According to DFT-PBEsol, RhPtAl2 (P4/mmm) (on the lattice of RhNiAl2) has a mean distance to the closest neighbouring atom of 2.518 Å and an average Pt-site bond length (8 nearest neighbors) of 2.556 Å. At the DFT-r2SCAN level, RuCoSi4 (P4/mmm) (at 4 GPa) shows a N(E) within ~0.2 eV of EF of 0.345 states/eV per atom. According to DFT-r2SCAN, GeGa2Te4 (R-3m) has a N(E) within ~0.2 eV of EF of 0.444 states/eV per atom. According to DFT-PBEsol, ordered In0.5Ga0.5As (Cm) (Cm order with 39% unlike pairs) has an E_f of -0.24 eV atom⁻¹. According to MACE-MPA-0 (machine-learned potential), HfSnGe2O8 (I-4) has a lowest ω_opt(Γ) (< 0 if imaginary) of 118.4 cm^-1. According to r²SCAN+rVV10, VPt2Se6 (C2/m) has a N(E) within ~0.2 eV of EF of 0.365 states/eV per atom, a spin polarization near the Fermi level of 45.86 % and a maximum local spin moment of 1.693 μ_B. At the DFT-r2SCAN level, CuBiOTe (P4/nmm) (+1% biaxial strain in the (001) plane, other dimensions held) shows a ΔE vs. the undeformed cell of 2.028 meV per atom and a mean biaxial stress (tension positive) of 1.770 GPa. According to PET-MAD-S 1.6 (machine-learned potential), CsKPtF6 (F-43m) (+3% uniaxial strain along [111]) has a ΔE vs. the undeformed cell of 0.924 meV per atom and a uniaxial stress (+ tensile, − compressive) of 0.444 GPa. At the DFT (LDA) level, SrCaZr2O6 (Cmmm) (remark: doubtful: it includes the strain energy of another functional's geometry) shows an E_f of -3.62 eV atom⁻¹. At the WC level, Nb3Mo2CN4 (Amm2) shows a mean atomic volume of 10.5 Å³/atom. At the DFT (LDA) level, rock-salt HfC (Fm-3m) shows a cell parameter a of 4.579 Å, a D_calc of 13.18 g/cc, a mean distance to the closest neighbouring atom of 2.289 Å, a shortest bond length from Hf to its first coordination sphere of 2.289 Å and a distance from hafnium to the furthest atom in its first coordination sphere of 2.289 Å. As measured, HfC (Fm-3m) has a = 4.64 Å and a density of 12.67 g/cm³ (rock salt, theoretical density). According to DFT-PBEsol, HfZrTi2NbN5 (Imm2) (+2% uniaxial strain along [010]) has a mean atomic volume of 10.7 Å³/atom. At the DFT-PBE level, MgMnSe2 (P-4m2) (at 0.5 GPa) shows a magnetization M of 0.00 μB per atom. At the DFT (LDA) level, SnF2 (P4_12_12) shows a mean atomic volume of 15.4 Å³/atom. As measured, SnF2 (P212121) has a volume of 18.11 Å³/atom (diffraction). At the DFT-r2SCAN level, ordered TiSe0.5S0.5 (Pmm2) (+1.2% biaxial strain in the (010) plane) (remark: doubtful) shows a N(E) within ~0.2 eV of EF of 0.165 states/eV per atom. According to DFT (LDA), Nb3ZrN4 (C2/m) (on the lattice of Hf3ZrN4) has a N(E) within ~0.2 eV of EF of 0.339 states/eV per atom. At the DFT-PBEsol level, PbZnS2 (Cm) shows a shortest bond length from Zn to its first coordination sphere of 2.236 Å and a distance from zinc to the furthest atom in its first coordination sphere of 2.266 Å. According to mBJ, Cd3SSeTe (P3m1) (-3% biaxial strain in the (11-20) plane) has a theoretical bandgap of 1.14 eV. At the DFT-HSE06 level, Li2TiO3 (C2/c) shows a theoretical bandgap of 4.00 eV. At the DFT-HSE06 level, In2Ga2PAs2Sb (Pmm2) (+1.6% uniaxial strain along [001], other dimensions held) shows a theoretical minimum direct band gap of 0.514 eV. At the DFT (LDA) level, SnGe3Si2N8 (Pm) (+3.6% biaxial strain in the (001) plane) shows a theoretical bandgap of 1.81 eV. According to optB88-vdW, RuIr (R-3m) has a mean atomic volume of 14.2 Å³/atom. At the DFT (LDA) level, L10 MnPd (P4/mmm) (remark: not the ground state) shows a magnetization M of 2.17 μB per atom. At the DFT-PBEsol level, cubic perovskite KBiO3 (Pm-3m) shows a N(E) within ~0.2 eV of EF of 0.425 states/eV per atom.